First-principles data

r²SCAN predicts that the (121) surface of VPt4 (I4/m) has a work function of 5.31 eV.
the RPA on the bulk modulus (on r2SCAN's orbitals) predicts that Li2IrSn (F-43m, No. 216) has a bulk modulus by the RPA of 101.2 GPa.
the RPA on formation and cohesion (on r2SCAN's orbitals) predicts that rock-salt barium monotelluride has a formation energy by the RPA of -2.10 eV per atom and a cohesive energy by the RPA of 4.10 eV per atom. When it is measured, the formation enthalpy is -64.4 kcal/mol (298 K) and the cohesive energy is 707 kJ/mol (heats of formation).
r2SCAN+U gives BaNi2(AsO4)2 (R-3, No. 148) a largest atomic moment of 1.71 μB, a magnetisation of 0.00 T and a lead of parallel spins over the best other order of -4 meV per magnetic atom. As measured, BaNi2(AsO4)2 (R-3) has an ordered moment of 2 μB (for Ni, 4.2 K, neutron diffraction).
r2SCAN+rVV10 predicts that Y2SiTe (R-3m, No. 166) has a formation energy of -1.31 eV per atom.
r2SCANh predicts that NaH (Fm-3m) has a formation energy of -0.29 eV per atom. Measurements on it find a formation enthalpy of -56.47 kJ/mol.
r2SCAN+D4 predicts that a (011)-oriented P4Se5 surface (Pna2_1, No. 33) has a surface energy of 0.17 J/m².
r²SCAN gives Na2BeCl4 (Pnma) a bulk modulus of 21 GPa.
r²SCAN gives SrLaNiRuO6 (Pc, No. 7) a bulk modulus of 162 GPa.
r²SCAN predicts that Ir3Si2 (P-6m2, No. 187) has a volume of 15.0 Å³ per atom.
r2SCAN+DMFT at 600 K with a fixed double counting gives HoTiSi (P4/nmm, No. 129) (remark: 4f levels left out) a magnetic ions' share of the states at the poorer edge of the gap by DMFT, taken as 0 if there is no gap or a wide band sets it of 0.00 %.
r2SCAN+rVV10 gives Mg3ZnS4 (P-43m, No. 215) a density of 2.55 g/cm³, an energy above competing phases of 56 meV/atom and a cohesive energy of 3.89 eV/atom.
diffusion Monte Carlo on cohesion (with LDA's fixed nodes) gives aluminum(III) oxide (Al2O3) (Cmc2_1, No. 36) a cohesive energy by diffusion Monte Carlo of 6.35 eV per atom. Experiment gives Al2O3 (phase not stated) a cohesive energy of 728.32 kcal/mol, or 6.3166 eV per atom (0 K).
r2SCAN+DMFT at 600 K predicts that ScNb2O6 (P2_1/c, No. 14) has a magnetic ions' share of the states at the poorer edge of the gap by DMFT, taken as 0 if there is no gap or a wide band sets it of 0.00 %.
r²SCAN gives a (111)-oriented Ta4Ni2C surface (Fd-3m, No. 227) (spin-restricted) a surface energy of 2.88 J/m².
r2SCAN+rVV10 predicts that ZnTe (F-43m) has a density of 5.70 g/cm³, an energy above competing phases of -363 meV/atom and a cohesive energy of 2.63 eV/atom. Measurements on it find a density of 5.51 g/cm³ (300 K) and a cohesive energy of 2.4 eV per atom.
diffusion Monte Carlo on cohesion (with LDA's fixed nodes) predicts that anti-K2NiF4-type Sr4P2O has a cohesive energy by diffusion Monte Carlo of 4.06 eV per atom.
HSE predicts that Al4V2O9 (P-3c1, No. 165) has a Young's modulus in HSE06 of 277 GPa, a shear modulus of 105.4 GPa, a bulk modulus of 249 GPa and a shear modulus of the softest plane and direction of 73.7 GPa.
r²SCAN gives SmPaO4 (I4_1/amd, No. 141) (spin-restricted) a volume of 13.3 Å³ per atom.
HSE gives Cd3MnTe4 (Pmm2) a computed least direct gap of 1.93 eV.
r2SCAN+rVV10 predicts that cyclododecasulfur (elemental sulfur) has a density of 2.09 g/cm³, an energy above competing phases of 13 meV/atom and a cohesive energy of 3.04 eV/atom. When S (Pnnm) is measured, the density is 2.04 g/cm³ (cyclododecasulfur (S12), orthorhombic, single crystal). When S (Fddd) is measured, the cohesive energy is 66.1 kcal/mol (0 K).
r²SCAN predicts that Ba4Nb4O11 (P4/mmm) has a computed band gap of 0.00 eV.
r²SCAN gives a (311)-oriented half-Heusler LiAlSi surface a surface energy of 1.16 J/m².
r²SCAN gives CePdSn (Pnma, No. 62) a magnetic moment of 0.00 μB per atom.
r²SCAN predicts that BaAl2Sb2O7 (R32, No. 155) has a density of 4.39 g/cm³, an energy above competing phases of 2 meV/atom and a cohesive energy of 5.40 eV/atom.
AFQMC on cohesion (with the RPA's size correction) gives ilmenite sodium metabismuthate a cohesive energy by AFQMC of 3.63 eV per atom and a share of the cohesive energy that comes from correlation of 63.4 %.
r²SCAN predicts that Ba2(CN2)Cl2 (C2/m) has a magnetic moment of 0.00 μB per atom.
r²SCAN gives NbCrCo (Amm2, No. 38) a density of 8.45 g/cm³, an energy above competing phases of 121 meV/atom, a cohesive energy of 4.85 eV/atom and a states at Fermi level of 0.90 per eV per atom.
r²SCAN predicts that Ba3Sb2O6 (P-1, No. 2) has a magnetic moment of 0.00 μB per atom.
r²SCAN gives TaFeSi2 (Pbam, No. 55) a density of 9.40 g/cm³, an energy above competing phases of 28 meV/atom, a cohesive energy of 5.92 eV/atom and a states at Fermi level of 0.47 per eV per atom.
r2SCAN+rVV10 predicts that Cd2SnGeP4 (I-4, No. 82) has a shear modulus of 34 GPa and a Young's modulus of 89 GPa.
the RPA on the volume (on r2SCAN's orbitals) gives LiSnS2 (R-3m, No. 166) a volume by the RPA of 18.82 Å³ per atom.